Within PET-OMat-S (machine-learned potential), GaAlP2 (space group P-4m2) (-2.4% biaxial strain in the (100) plane) is found to have a volume of 20.2 Å³ per atom. CdZn5Se3Te3 (space group P3m1) was studied in WC, where its volume equals 26.9 Å³ per atom. Within PET-OMat-S (machine-learned potential), L12 LaSn3 is found to have a volume of 27.9 Å³ per atom. Experimentally, it has a volume of 27.34 Å³/atom (diffraction). HfZrNbN3 (space group I4mm) (-1% equibiaxial strain in (110)) was studied in DFT (PBEsol), where its volume equals 11.0 Å³ per atom. HfNiGe2Si2 (space group F222) (at 4.5 GPa) was studied in PET-OMat-S (machine-learned potential), where its volume equals 15.0 Å³ per atom. Within DFT (PBE), beta-Si3N4 ([0001] axis strained uniaxially by +1.6%) is found to have a volume of 10.7 Å³ per atom. Experiment gives unstrained Si3N4 (P63/m) a volume of 10.39 Å³/atom (200 K, diffraction). Within PET-OMat-S (machine-learned potential), BaZrO2Cl2 (space group P4mm) (remark: doubtful: it relaxed to a cell whose proportions differ from the given one's by over 8%) is found to have a volume of 21.0 Å³ per atom. rock-salt LaP was studied in r2SCAN+D3(BJ), where its volume equals 27.5 Å³ per atom. As measured, LaP (Fm-3m) has a volume of 27.34 Å³/atom (diffraction). HfRe2 (space group P63/mmc) was studied in WC, where its volume equals 17.0 Å³ per atom. Y2Ti2O5S2 (space group I4/mmm) (at 12 GPa) was studied in DFT-LDA, where its volume equals 13.3 Å³ per atom. CsLuS2O8 (space group C2/m) (+0.5% equibiaxial strain in (100)) was studied in DFT (PBE), where its volume equals 18.8 Å³ per atom. CaYAl8 (space group Cmmm) was studied in DFT (PBE), where its volume equals 20.5 Å³ per atom.